* Ag2 Y1 [I4/mmm]: r2SCAN (remark: doubtful: it includes the strain energy of another functional's geometry) formation energy -0.34 eV/atom [lab value: formation enthalpy = -79.8 kJ/mol (high-temperature direct synthesis calorimetry)]
* CsCl-type SiRu [Pm3̄m]: PET-OMat-S (machine-learned potential) longitudinal speed of sound in a polycrystal 6.922 km/s, transverse speed of sound in a polycrystal 3.731 km/s, elastic Debye temperature 532.1 K
* TaZrTi2Si8 [Amm2]: PET-MAD-S 1.6 (machine-learned potential) lowest optical phonon at the zone centre (negative if imaginary) 132.8 cm⁻¹
* F4 Na1 Sc1 [R3̄m]: SevenNet-0 (machine-learned potential) volume 12.7 Å³/atom [lab value: F4 Na1 Sc1 (P31): volume = 12.50 Å³/atom (293 K, diffraction)]
* anti-CdCl2-type Cs₂O, -2.25% (0001) biaxial strain: revPBE+D3(BJ) volume 33.1 Å³/atom [lab value: unstrained Cs2O (R-3m): volume = 33.10 Å³/atom (diffraction)]
* Cu1 H3 K1 [Pm3̄m], in the unit cell of KCrH₃: PET-OMat-S (machine-learned potential) lowest optical phonon at the zone centre (negative if imaginary) 116.8 cm⁻¹
* Hf2Zr2NbO10 [R-3m]: MACE-MPA-0 (machine-learned potential) elastic constant C44 164.8 GPa, Poisson's ratio (Hill average) 0.331, longitudinal speed of sound in a polycrystal 6.912 km/s, transverse speed of sound in a polycrystal 3.477 km/s, elastic Debye temperature 521.1 K
* B5 N2 P3 [Imm2], +3% (010) biaxial strain: PBE longest distance from B to its first shell of neighbours 1.960 Å, strain normal to the (010) plane -0.725 %
* K2 Nb1 O6 Ta1 [P4/mmm], [100] axis strained uniaxially by +3%: LDA lowest optical phonon at the zone centre (negative if imaginary) -279.0 cm⁻¹
* Hf1 Nb3 O8 [C222], in the unit cell of HfTi₃O₈: r2SCAN density of states within about 0.4 eV of the Fermi level 0.671 states/eV per atom
* rhombohedral perovskite KNbO₃, [112̄0] axis strained uniaxially by -0.8%: PBE energy relative to the unstrained cell 0.241 meV/atom, uniaxial stress, positive in tension -0.686 GPa
* Cd2 O4 S2 Ti1 Zr1 [I4mm]: MACE-MPA-0 (machine-learned potential) elastic constant C11 173.2 GPa, elastic constant C12 64.35 GPa, elastic constant C13 63.57 GPa, elastic constant C33 146.4 GPa, elastic constant C44 -32.15 GPa
* Bi1 Li1 O12 V4 [P1̄], P = 5 GPa: PBE0 calculated band gap 3.17 eV
* Al4 As4 In1 Sb1 [Imm2]: MACE-MPA-0 (machine-learned potential) formation energy -0.35 eV/atom
* rutile SnO₂, +2.4% (001) biaxial strain: LAK volume 12.6 Å³/atom [lab value: unstrained SnO2 (P42/mnm): volume = 11.91 Å³/atom (diffraction)]
* NiIn2SnO6 [P-6m2]: vdW-DF2 (remark: doubtful: it includes the strain energy of another functional's geometry) formation energy -1.36 eV/atom
* WMoS2Se2 [Pm], +1.5% uniaxial strain along [100]: PBE calculated band gap 0.76 eV [lab value: WMoS2Se2 (alloy, P63/mmc): optical gap = 1.74 eV (nanostructure, UV-Vis absorbance)]
* Ta2Nb4C3 [P-3m1], -1.5% uniaxial strain along [1-100]: LAK (remark: doubtful) density of states within about 0.2 eV of the Fermi level 0.241 states/eV per atom
* SiGe3C4 [P-43m], +3% biaxial strain in the (111) plane, other dimensions held: PBEsol energy relative to the unstrained cell 31.09 meV/atom, mean in-plane stress, positive in tension 13.60 GPa
* Al1 In2 N4 Sc1 [R3m]: PBEsol calculated band gap 1.53 eV
* Bi1 Ge2 In1 Te5 [P3m1]: LDA formation energy -0.16 eV/atom
* MgO [Fm-3m], +0.8% biaxial strain in the (001) plane: PBE hole mass (harmonic mean over directions) 0.862 m_e
* Al3 Ni1 [I4/mmm]: BLYP volume 14.8 Å³/atom
* Ag3 Cu3 Sn2 [Pmm2], -1% (001) biaxial strain: PBEsol volume 16.1 Å³/atom